* Hf3ZrO8 (space group Amm2), neutral Hf vacancy (site 2 of 2), 24-atom cell, from the pure elements: SevenNet-l3i5 (machine-learned potential) formation energy 16.41 eV
* rhombohedral ZnAg4MgLi2 (space group R-3m, #166), point defect Mg_Li^0, supercell size: 32 atoms: r2SCAN meta-GGA density of states within about 0.4 eV of the Fermi level 0.278 states/eV per atom
* trigonal VTa2C3 (space group P-3m1, #164), point defect Vac_V^0, supercell size: 24 atoms: DFT (PBE) density of states within about 0.4 eV of the Fermi level 0.324 states/eV per atom
* Ti2AlN (space group P63/mmc), neutral N vacancy, 32-atom cell: DFT (PBE) density of states within about 0.4 eV of the Fermi level 0.560 states/eV per atom
* berndtite (tin(IV) sulfide) (space group P-3m1, #164), nanosheet, 3L: PBE+D3(BJ) electron affinity 5.19 eV [observed: SnS2 (P-3m1): electron affinity 4.16 eV (single crystal, 300 K, slight surface contamination, possible band bending, XPS and IPES)]
* monoclinic Al4ZnCdO8 (space group Cm, #8), point defect V_Al^0 (site 2 of 4), supercell size: 28 atoms, reference: pure elements: DFT (PBEsol) formation energy 10.75 eV
* rhombohedral GaAlSc2O6 (space group R3, #146): MACE-MPA-0 (machine-learned potential) volume 10.7 Å³ per atom
* monoclinic SnSSe (space group Pm, #6), nanosheet, 1L: r2SCAN+D3(BJ) theoretical band gap 1.19 eV [observed: SnSSe (alloy, P-3m1): band gap 1.59 eV (nanostructure, diffuse reflectance)]
* triclinic Zn6S5Se (space group P1, #1): DFT (PBE) lattice constant a 3.881 Å, lattice constant b 6.364 Å, lattice constant c 10.27 Å
* orthorhombic indium monosulfide(010) surface (space group Pnnm, #58), 5.3 Å slab: PBEsol+D3 theoretical band gap 0.00 eV [observed: bulk InS (orthorhombic, Pnnm): band gap 2.07 eV (4.2 K)]
* monoclinic ordered Sn0.5Si0.5O2 (space group P2, #3), point defect V_O^0 (site 1 of 6), supercell size: 36 atoms, reference: pure elements: DFT-LDA (remark: doubtful: it includes the strain energy of another functional's geometry) formation energy 4.18 eV
* orthorhombic SnTiO4(100) surface (space group Pmn2_1, #31), 9.2 Å slab: DFT (PBEsol) mean distance to the nearest neighbour 1.890 Å, distance between the film's outermost nuclei 8.271 Å, shortest distance between two atoms 1.778 Å
* Ga12SbTe8Se3 (space group P31m), middle pair: PET-OMat-S (machine-learned potential) (remark: doubtful: it includes the strain energy of another functional's geometry) interaction energy of the pair (negative for attraction) 0.099 eV
* monoclinic PtPdTe2 (space group Pm, #6), point defect Al_Pt (site 2 of 3), with 12.5% aluminum: DFT (PBE) density of states within about 0.4 eV of the Fermi level 0.245 states/eV per atom
* trigonal HfSSe (space group P3m1, #156), nanosheet, 3L: MS2 (remark: doubtful: it includes the strain energy of another functional's geometry) cleavage energy -0.01 J/m²
* tetragonal ordered Sn0.1Si0.4Ge0.5 (space group I-4m2, #119): HSE06@PBE theoretical widest gap near the Fermi level 0.719 eV, theoretical gap between filled and empty levels 0.719 eV
* monoclinic AlScGaInO6 (space group Cm, #8): MACE-MPA-0 (machine-learned potential) volume 11.8 Å³ per atom
* trigonal V2Mo2SeTe7 (space group P3m1, #156), point defect Fe_Mo (site 1 of 2), with 25% iron: HSE06 hybrid DFT net spin moment of the cell 6.038 μB, largest spin moment on one atom 2.797 μB
* rutile ruthenium oxide: DFT (PBEsol) density of states within about 0.2 eV of the Fermi level 0.590 states/eV per atom
* GeSi3O8 (space group Cmmm), neutral O vacancy (site 2 of 3), 24-atom cell: HSE06@PBE theoretical widest gap near the Fermi level 4.148 eV, theoretical gap between filled and empty levels 4.148 eV
* Fe7Co5Ni2 (space group Cmmm): DFT (PBEsol) density of states within about 0.4 eV of the Fermi level 0.933 states/eV per atom, spin polarisation near the Fermi level -67.50 %, largest spin moment on one atom 2.830 μB
* orthorhombic WGeSi(001) surface (space group Cmcm, #63), 4.6 Å slab: r2SCAN meta-GGA density of states within about 0.2 eV of the Fermi level 0.815 states/eV per atom
* trigonal ordered Ge0.375Si0.625 (space group P3m1, #156), point defect V_Ge^0 (site 1 of 3), supercell size: 32 atoms, chemical potential limit: Si-rich: DFT (PBE) formation energy 2.38 eV
* orthorhombic SnTi2Ba3O9 (space group Cmmm, #65): PBE+U theoretical band gap 2.28 eV